Simulation summary

hexagonal SiC (silicon carbide) [P-6m2] by DFT (r2SCAN) (remark: doubtful: it includes the strain energy of another functional's geometry) -> energy relative to the zinc blende structure 1479 meV/atom
rock-salt CaTe [Fm-3m] by vdW-DF -> computed smallest direct gap 2.972 eV
NaCl (sodium chloride), under 8 GPa pressure by hybrid DFT (HSE06) -> computed smallest direct gap 7.538 eV [observed: NaCl (Fm-3m) at ambient pressure: band gap 8.97 eV]
tetragonal InGaN2 [P-4m2] by DFT-PBE -> hole mass (harmonic mean over directions) 0.127 m_e
rock-salt scandium monosulfide [Fm-3m] by DFT-PBE -> volume 18 Å³/atom [observed: volume 17.23 Å³/atom (diffraction)]
cubic strontium fluoride [Fm-3m] by hybrid DFT (HSE06) -> computed smallest direct gap 9.195 eV
tetragonal TaWAl4 [P4/mmm] by DFT-PBEsol (remark: without LO-TO splitting) -> highest zone-center phonon 343 cm-1
AgCuAl [P3m1] by PET-OMat-S (machine-learned potential) -> bulk modulus 107 GPa